DFT results

Aluminum at the nickel position in NiPdPtCo (space group Pmmm) (with 25% aluminum) was studied in PBE, where its unit cell dimension a equals 3.613 Å, its unit-cell parameter b equals 3.849 Å, its cell length c equals 3.893 Å, its ⟨dNN⟩ (dopant site, 12-fold coordination) equals 2.695 Å and its volumetric strain based on volume per atom equals 1.031 %.

the CuNi (11-20) surface (space group P-6m2) (film thickness 7.4 Å) was studied in PBEsol, where its density of states within about 0.2 eV of the Fermi energy equals 1.035 states/eV per atom, its spin polarization ratio near the Fermi energy equals -59.46 % and its largest atomic spin magnetic moment equals 0.536 Bohr magnetons.

A (110) slab of Al2NiRu (thickness ≈ 10 Å, Co substituted for the outermost Al) was studied in r2SCAN, where its density of states within about 0.2 eV of the Fermi energy equals 0.588 states/eV per atom, its spin polarization ratio near the Fermi energy equals -44.54 % and its largest atomic spin magnetic moment equals 2.174 Bohr magnetons.

ZrSi2 (space group Cmcm) was studied in PBE, where its density of states within about 0.4 eV of the Fermi energy equals 0.253 states/eV per atom.

Within PBEsol, the (001) surface of stishovite (SiO2) (space group P42/mnm) (8.1 Å film) is found to have an ionization potential (IP) of 6.78 eV. Experimentally, SiO2 (amorphous) has an ionisation energy of 9.4 eV.

Within PBE, RuZrSrBaO6 (space group Cm) is found to have an atomic volume of 13.8 Å³/atom.

Within PBEsol, GeSn3Si2N8 (space group Pm) is found to have a mean nearest-neighbour (NN) distance of tin for a coordination number of 4 of 2.010 Å.

Within LDA, a two-dimensional structure of Co3ZnBr8 is found to have a largest atomic spin magnetic moment of 2.358 Bohr magnetons.

CuSb4AlTe8 (space group C2/m) was studied in LDA, where its calculated band-gap energy equals 0.00 eV.

Within PBE+D3, the (11-20) surface of CuPt-ordered InGaAs2 (space group R3m) (4.2 Å film) is found to have a CBM depth below vacuum of 3.69 eV.

corundum-type Ga2O3 was studied in PBE, where its calculated widest DOS gap near the Fermi level EF equals 2.416 eV and its calculated gap between the highest occupied and lowest unoccupied levels equals 2.416 eV. Experiment gives it a band gap of 5.1 eV (α, corundum).

Within PBEsol, the (001) surface of KO4Br (space group I41/a) (9.8 Å film) is found to have a surface energy per unit area of 0.11 J m-2.

BaSr2PbO (space group P4/mmm) was studied in MACE-MPA-0 (machine-learned potential), where its atomic volume equals 30.1 Å³/atom.

A two-dimensional structure of PtSnS4 (space group C2/m) (2-layer) was studied in LDA, where its average electron effective mass equals 0.56 m_e.

the Cd2SeTe (100) surface (space group Pmn21) (film thickness 6.7 Å) was studied in PBEsol, where its surface energy per unit area equals 0.27 J m-2.

Within PBEsol, the NbTaC2 (110) surface (space group P4/mmm) (film thickness 8.9 Å) is found to have a surface energy per unit area of 1.76 J m-2.

Nb2Ta3C5 (space group I4/mmm) was studied in MACE-MPA-0 (machine-learned potential), where its formation energy per atom equals -0.60 eV/atom.

Within PBE, the alpha-PtTi (100) surface (film thickness 6.9 Å) is found to have a work function of 4.09 eV.

Within PET-MAD-S 1.6+D3(BJ) (machine-learned potential), neutral tellurium on the selenium site (site 2 of 2) in RbCsTeSe4 (space group Cm) (pure-element reservoirs, 28-atom supercell) is found to have a formation enthalpy of 0.17 eV.

the CuCo (100) surface (space group C2/m) (film thickness 10.1 Å) was studied in PBEsol, where its work function equals 5.00 eV.

beta-Si3N4 was studied in PBE, where its Hill shear modulus equals 119.9 GPa, its VRH Young's modulus equals 307.1 GPa, its C11 equals 401.2 GPa, its C12 equals 180.9 GPa, its C13 equals 105.1 GPa and its C33 equals 520.4 GPa. In the lab, it shows a shear modulus of 120 GPa (β, ceramic, sintered with 2 wt% Al2O3 and 6 wt% Y2O3, over 99.5% dense), a Young's modulus of 300 GPa (ceramic, hot-pressed, fully dense), a C11 of 433 GPa (single crystal, Brillouin scattering), a C12 of 195 GPa (single crystal, Brillouin scattering), a C13 of 120 GPa (β) and a C33 of 600 GPa (β, single crystal, single-crystal grains in sintered ceramic).

A two-dimensional structure of GaInSe2 (space group P3m1) (2-layer) was studied in vdW-DF-C09, where its CBM depth below vacuum equals 4.70 eV.

the PtSeTe (11-20) surface (space group P3m1) (film thickness 9.8 Å) was studied in PW91, where its work function equals 4.68 eV.

Within PBEsol, PdFe (space group R-3m) is found to have an atomic volume of 13.3 Å³/atom.

Within PBE, MnCoP (space group P-62m) is found to have a magnetization M of 0.98 μB per atom. Experimentally, MnCoP (Pnma) has a saturation moment per atom of 1 μB (approximate).

the Pb3Se2Te (010) surface (space group P21/m) (film thickness 8.8 Å) was studied in HSE06, where its ionization potential (IP) equals 5.08 eV.

Within HSE06@PBE, the alpha-quartz GeO2 (0001) surface (space group P3221) (film thickness 9.5 Å) is found to have a CBM depth below vacuum of 4.20 eV.

Zirconium at the hafnium position in Fe2CrHf (space group P4/mmm) (with 25% zirconium) was studied in PBE, where its density of states within about 0.4 eV of the Fermi energy equals 1.186 states/eV per atom.

the Hf5Te4 (001) surface (space group I4/m) (film thickness 3.8 Å) was studied in PBE, where its CBM depth below vacuum equals 3.73 eV.

Within PBEsol, neutral gallium on the aluminum site (site 3 of 4) in Al4GaAs4Sb (space group R3m) (supercell size: 40 atoms) is found to have an average nearest-neighbor outward relaxation at the defect site of 0.001 Å and a maximum host-atom displacement Δr_max of 0.006 Å.

Within PBE, RhRu (space group C2/m) is found to have a mean nearest-neighbour (NN) distance of ruthenium for a coordination number of 12 of 2.697 Å and a mean nearest-neighbour (NN) distance of rhodium for a coordination number of 12 of 2.702 Å.

RuCaBaO4 (space group I4mm) was studied in PBEsol, where its density of states within about 0.4 eV of the Fermi energy equals 0.509 states/eV per atom, its spin polarization ratio near the Fermi energy equals 1.19 % and its largest atomic spin magnetic moment equals 0.454 Bohr magnetons.